Calculated properties

According to DFT-PBE, CoFe (Cmmm) has a volume of 11.5 Å³ per atom. Measurements on CoFe (Pm-3m) find a volume of 11.66 Å³/atom (diffraction).

At the WC level, Mg2Cd2HgTe2Se3 (P1) (remark: doubtful: it includes the strain energy of another functional's geometry) shows an energy of mixing from Mg2Cd2HgTe5 and Mg2Cd2HgSe5 in the C2 structure of 17.99 meV/atom.

According to RPBE, a neutral F vacancy (VF) in CaFCl (P6_3/mmc) (calculated in a cell of 24 atoms) has a computed widest gap near the Fermi level of 4.333 eV and a computed gap between filled and empty levels of 0.848 eV.

According to DFT-r2SCAN, the (100) face of PbSnSe2 (P4/nmm) (6.5 Å slab) has an electron affinity of 3.97 eV.

According to DFT-PBE, rhombohedral K2Sn2O3 (R-3m) has a volume of 22.5 Å³ per atom. In the lab, it shows a volume of 21.28 Å³/atom (diffraction).

At the PW91 level, a two-dimensional crystal of CdI2-type MgI2 (1 monolayer) shows a mean electron mass of 0.40 electron masses.

At the DFT-PBEsol level, InGaNAs (P3m1) shows a density of states within about 0.2 eV of the Fermi level of 0.303 states/eV per atom.

According to HSEsol, LaTaN2O (Fmmm) has a computed smallest direct gap of 1.625 eV. In experiments on LaTaN2O (alloy, Imma), the band gap is 2.0 eV (optical measurement).

At the DFT-PBE level, TaSnS2 (P63/mmc) shows a lattice constant a of 3.340 Å and a lattice constant c of 17.69 Å. In the lab, TaSnS2 (P63/mmc) shows a = 3.298, c = 17.4 Å (diffraction).

At the DFT (LDA) level, ordered Ga0.5Al0.5P (P3m1) (remark: doubtful: it includes the strain energy of another functional's geometry) shows an energy of formation of -0.48 eV per atom.

According to MACE-MPA-0+D3(BJ) (machine-learned potential), In3Ga3Se5Te (Cm) has a volume of 28.0 Å³ per atom.

According to DFT-PBEsol, AlInO3 (R3c) has an energy of formation of -2.32 eV per atom.

According to DFT-r2SCAN, the (11-20) face of WZ InP (6.2 Å slab) has a computed band gap of 1.56 eV. In experiments on InP (P63mc), the band gap is 1.42 eV (nanostructure, 300 K, photoluminescence).

According to DFT-HSE06, a sheet of rhombohedral Sb2Se3 (R-3m) (3 layers) has an ionization potential of 5.22 eV. Experimentally, Sb2Se3 (orthorhombic, Pbnm setting, Pnma) has an ionisation energy of 5.13 eV ((100) face, XPS valence band edge and secondary electron cut-off).

According to rVV10, CrSiTe3 (R-3) has a largest spin moment on one atom of 3.005 μB. In experiments on CrSiTe3 (R-3), the ordered moment is 2.8 μB (rhombohedral van der Waals layered, single crystal, for Cr, 2 K, isothermal magnetization).

According to SevenNet-l3i5 (machine-learned potential), Na3LiNb4O12 (R3) has an energy of formation of -2.42 eV per atom.

According to rVV10, SnGeSb4Se8 (C2/m) has a mean spacing of the layers of 12.99 Å.

According to HSE06@PBE, neutral interstitial H (H_{i}) in BiAsO4 (P2_1/c) (calculated in a cell of 24 atoms) has a computed gap between filled and empty levels of 1.886 eV, a net spin moment of the cell of 1 μB and a largest spin moment on one atom of 0.201 μB.

According to PBE+SOC, a (100) thin film of ordered W0.5Mo0.5Si2 (~8 Å thick ({001} of the parent tetragonal lattice), outermost Si replaced by As) has a density of states within about 0.2 eV of the Fermi level of 0.724 states/eV per atom.

According to PET-OMat-S (machine-learned potential), MnFeCo (P3m1) has an elastic constant C44 of 109.9 GPa, a Poisson's ratio (Hill average) of 0.232, a longitudinal speed of sound in a polycrystal of 6.252 km/s, a transverse speed of sound in a polycrystal of 3.694 km/s and an elastic Debye temperature of 560.0 K.

According to DFT-PBE, a two-dimensional crystal of ordered FeS0.5Se0.5 (P4mm) (2L) (remark: doubtful) has a density of states within about 0.2 eV of the Fermi level of 0.625 states/eV per atom.

According to DFT-PBEsol, the (11-20) face of ordered W0.5Mo0.5N (P3m1) (8.7 Å slab) has a density of states within about 0.2 eV of the Fermi level of 0.563 states/eV per atom.

According to DFT (LDA), the (001) face of ZrOS (P2_13) (11.3 Å slab) has an electron affinity of 3.06 eV.

At the DFT-r2SCAN level, a neutral Si vacancy (VSi) (site 8 of 15) in ordered Ge0.0625Si0.9375 (Cm) (calculated in a cell of 48 atoms) shows a mean outward shift of the defect site's first shell of neighbours of -0.152 Å and a largest shift of a host atom of 0.554 Å.